Hf2ZrTaSe8, sheet, -0.5% uniaxial strain in its plane, at right angles to a shortest lattice vector by DFT (PBEsol) -> density of states within about 0.2 eV of the Fermi level 0.309 states/eV per atom, energy relative to the unstrained cell 0.205 meV/atom, uniaxial stress, positive in tension -0.354 N/m
H$_3$OF, nanosheet by WC -> ionization potential 8.22 eV
Mg$_2$HgSeTe$_2$ (space group I$\bar{4}$m2) by PBEsol+D3 -> lowest optical phonon at the zone centre (negative if imaginary) 18.27 cm⁻¹
tungsten disulfide (WS$_2$) (space group Pa$\bar{3}$), at p = 1 GPa by rev-vdW-DF2 -> density of states within about 0.4 eV of the Fermi level 1.028 states/eV per atom, enthalpy relative to the trigonal prismatic (2H) structure 650.0 meV/atom
PtNi$_3$Ge$_4$ (space group P2$_1$/m) by DFT (PBE) -> density of states within about 0.4 eV of the Fermi level 0.342 states/eV per atom
silicon carbide (SiC) (space group P3m1) by DFT (PBEsol) -> shear modulus (Hill average) 186.1 GPa, Young's modulus (Hill average) 436.1 GPa, energy relative to the P63mc structure 1.01 meV/atom, Poisson's ratio (Hill average) 0.172, Vickers hardness (empirical estimate) 28.09 GPa [experiment: SiC (hexagonal, P63mc): Vickers hardness 2500 kgf/mm² (load 50-1000 g); SiC (phase not stated): Poisson's ratio 0.14 (ceramic); SiC (α, P63mc): shear modulus 171 GPa, Young's modulus 483 GPa (single crystal, whisker, vendor data)]
Cu2NiAs2O7 (space group C2/c) by PBE+U -> net magnetic moment 0.00 μB per atom
Ag$_3$Cu$_3$N$_2$ (space group P$\bar{4}$m2), -1.5% strain applied along the [110] axis by PET-OMat-S (machine-learned potential) -> volume 17.0 Å³ per atom
TaNbO5 (space group Pm) by hybrid DFT (HSE06) -> calculated smallest direct gap 4.106 eV
Sc$_5$InN$_6$ (space group Cmmm), +3% shear deformation between [100] and [001] by DFT (PBE) (remark: doubtful: the gap is so narrow that the bands may be inverted) -> mean electron effective mass 0.27 electron masses
RuNi$_3$Si$_8$ (space group P4/mmm) by MACE-MPA-0 (machine-learned potential) -> volume 13.9 Å³ per atom
Pd4Al3Sn (space group R3), on the lattice of Pd4Al3Ge by SCAN -> density of states within about 0.2 eV of the Fermi level 0.190 states/eV per atom
rutile tin dioxide (space group P4$_2$/mnm), +1.5% strain applied along the [001] axis by DFT (PBE) -> volume 12.6 Å³ per atom [experiment: unstrained SnO2 (P42/mnm): volume 11.92 Å³/atom (diffraction)]
copper iron selenide (CuFeSe$_2$) (space group P3m1), +0.75% (0001) biaxial strain by DFT (PBE) -> volume 21.7 Å³ per atom [experiment: unstrained CuFeSe2 (P-42c): volume 21.12 Å³/atom (diffraction)]
GaBN$_2$ (space group R3m), at p = 10 GPa by DFT (r2SCAN) -> change in volume -3.695 %
WMoAl$_{10}$ (space group P312), at p = 12 GPa by DFT (r2SCAN) -> change in volume -7.249 %
CdZnO$_2$ (space group P3m1) by DFT (PBE) -> volume 14.7 Å³ per atom
CsVMo$_2$O$_8$ (space group P$\bar{3}$m1), at p = 8 GPa by PW91 -> net magnetic moment 0.17 μB per atom
CsAuBr2Cl (space group Cm), at 1.5 GPa by DFT (PBEsol) -> lattice constant a 10.47 Å, lattice constant b 10.56 Å, lattice constant c 7.501 Å, density 5.870 g/cm³, mean distance to the nearest neighbour 2.679 Å, shortest distance from Cl to its first shell of neighbours 2.342 Å
wurtzite gallium phosphide (space group P6$_3$mc), +1.5% biaxial (0001) strain at constant perpendicular cell length by DFT (r2SCAN) -> mean distance to the nearest neighbour 2.381 Å, shortest distance from Ga to its first shell of neighbours 2.381 Å, longest distance from Ga to its first shell of neighbours 2.385 Å
columbite titanium dioxide, +1.5% (010) biaxial strain by mBJ -> hole mass (harmonic mean over directions) 2.198 m_e [experiment: unstrained TiO2 (anatase, I41/amd): hole mass 0.8 m_e]
rock-salt ZrN (space group Fm-3m) by DFT (PBE) -> elastic constant C44 122.1 GPa, Poisson's ratio (Hill average) 0.247, longitudinal speed of sound in a polycrystal 7.938 km/s, transverse speed of sound in a polycrystal 4.602 km/s, elastic Debye temperature 661.8 K [experiment: C44 138 GPa (rock salt), Poisson's ratio 0.25, Debye temperature 515 K (B1, calorimetric, computed per mole of metal atoms only, low-temperature specific heat)]
InSn$_3$ (space group Fm$\bar{3}$m) by MACE-MPA-0 (machine-learned potential) -> formation energy 0.05 eV per atom
Ge5SSeTe3 (space group Cm), +3% uniaxial strain along [010], other dimensions held by DFT-LDA (remark: doubtful: the gap is so narrow that the bands may be inverted) -> hole mass (harmonic mean over directions) 0.136 m_e
Ag$_5$VF$_8$ (space group C2) by PBE+U -> lattice constant a 10.12 Å, lattice constant b 7.406 Å, lattice constant c 6.961 Å, β of the conventional cell 117.6 °
LiFe$_2$ZnAs$_2$ (space group P4mm), +2% strain applied along the [001] axis by DFT (PBE) -> lowest optical phonon at the zone centre (negative if imaginary) 113.2 cm⁻¹
MgGdGa (space group P-62m) by DFT (r2SCAN) -> volume 23.0 Å³ per atom
EuYRu4Al6 (space group P6/mmm) by DFT (PBEsol) -> volume 17.0 Å³ per atom
Co$_3$Cu$_5$ (space group P2/m) by EAM (force field) -> volume 11.5 Å³ per atom
Sn$_3$Si$_5$ (space group R3m) by PET-MAD-S 1.6 (machine-learned potential) -> volume 25.4 Å³ per atom
WMo$_3$Te$_8$ (space group P$\bar{6}$m2), +1% strain applied along the [1$\bar{1}$00] axis by r2SCAN+rVV10 (remark: doubtful) -> mean electron effective mass 0.56 electron masses
HfWN2 (space group P-6m2) by DFT (PBE) -> density of states within about 0.2 eV of the Fermi level 0.157 states/eV per atom, mean Fermi velocity 2.627 10⁵ m/s, shear modulus (Hill average) 192.3 GPa, Young's modulus (Hill average) 473.7 GPa, elastic constant C11 560.5 GPa, elastic constant C12 175.6 GPa